MgHfSiO5 (space group C2/c) by optB86b-vdW+U => calculated bandgap 4.38 eV
As5Ga6InSb2 (space group Imm2) by r²SCAN (remark: without LO-TO splitting) => highest optical phonon frequency at Γ 266 cm^-1
MgHf2In3 (space group P4/mmm) by r2SCAN+D3(BJ)-ATM => volume per atom 21.4 Å³ per atom
AlAsBSb (space group Pmm2), +4.5% uniaxial strain along [001] by PBEsol => volume per atom 20.6 Å³ per atom
ZrIn3 (space group I4/mmm), +1.2% biaxial strain in the (001) plane by HSEsol => DOS within ~0.2 eV of EF 0.312 states/eV per atom, avg. Fermi velocity vF 7.351 10⁵ m/s, E(ε) − E(0) 3.701 meV atom⁻¹, mean biaxial stress (tension positive) 2.432 GPa
FeLa2LiO6 (space group R-3) by r2SCANh (remark: not the ground state) => calculated bandgap 2.27 eV
BaLa2Mg3 (space group P4/mmm) by PBEsol => volume per atom 32.6 Å³ per atom
Nb5S6Ta (space group P-31m) by HISS => minimum optical phonon frequency ω_min at the Γ point (imaginary modes negative) 77.31 cm^-1
Hf2SSe2Te (space group P3m1), +1.5% uniaxial strain along [11-20] by rVV10 => minimum optical phonon frequency ω_min at the Γ point (imaginary modes negative) 20.54 cm^-1
CaO3 (space group Aea2) by HSE06 => calculated Eg^dir 4.774 eV
AgAl (space group P2_13) by EAM (force field) => volume per atom 17.5 Å³ per atom [observed: AgAl (R-3m): volume 17.18 Å³/atom (diffraction)]
Zr2WAu (space group Fm-3m) by HSE12s (remark: without LO-TO splitting) => highest optical phonon frequency at Γ 203 cm^-1
BaCuGe3 (space group I4mm) by LDA => DOS within ~0.2 eV of EF 0.232 states/eV per atom
NbCrCo (space group Imma), at 12 GPa by HSE06 (remark: without LO-TO splitting) => highest optical phonon frequency at Γ 358 cm^-1
Cu3Al5 (space group Fmm2), on the lattice of Ag3Al5 by LDA => DOS within ~0.2 eV of EF 0.393 states/eV per atom
Co2Fe (space group C2/c) by vdW-DF2 => DOS within ~0.2 eV of EF 0.981 states/eV per atom, spin polarization near the Fermi level -65.30 %, largest atomic spin magnetic moment 2.557 Bohr magnetons